Calculated properties

## Ti3NbSi8 (Cm)
GGA-PBE results
cell volume per atom: 14.5 Å3/atom

## SrPbSiGeO6 (Pmmm), -1.5% biaxial strain in the (001) plane
GGA-PBEsol results
cell volume per atom: 10.3 Å3/atom

## Lu-In compound LuIn3 (Pm-3m)
revPBE results
cell volume per atom: 25.2 Å3/atom
experiment: volume = 23.59 Å³/atom (diffraction)

## Fe-Pt-Ni compound Fe6PtNi (P4/mmm), -1% biaxial strain in the (001) plane
EAM (force field) results
remark: doubtful: it relaxed to a cell whose proportions differ from the given one's by over 8%
cell volume per atom: 11.5 Å3/atom

## tungsten molybdenum oxide (WMoO6) (P2_1), -0.75% uniaxial strain along [010]
GGA-PBEsol results
cell volume per atom: 13.8 Å3/atom

## ZrTiO4 (Cmmm), -1.6% biaxial strain in the (100) plane
rigid-ion Morse (force field) results
cell volume per atom: 11.4 Å3/atom

## barium tin zirconium oxide (BaSnZr2O6) (Pmm2)
PET-MAD-S 1.6 (machine-learned potential) results
cell volume per atom: 14.8 Å3/atom

## calcium titanate (CaTiO3) (P4mm)
rigid-ion Morse (force field) results
remark: doubtful
cell volume per atom: 11.4 Å3/atom
experiment: CaTiO3 (Pnma): volume = 11.18 Å³/atom (diffraction)

## Nb2AsP (Imm2), -1.5% biaxial strain in the (001) plane
PET-OMat-S (machine-learned potential) results
cell volume per atom: 16.8 Å3/atom

## lead titanate (PbTiO3) (R3m), -1% uniaxial strain along [0001]
GGA-PBEsol results
cell volume per atom: 12.2 Å3/atom
experiment: unstrained PbTiO3 (P4mm): volume = 12.62 Å³/atom (298 K, diffraction)

## Mn-Au-Pd-Ni compound Mn2AuPdNi4 (Pmmm)
MACE-MPA-0 (machine-learned potential) results
cell volume per atom: 13.1 Å3/atom

## InPbNH2 (P-6m2)
rev-vdW-DF2 results
cell volume per atom: 18.8 Å3/atom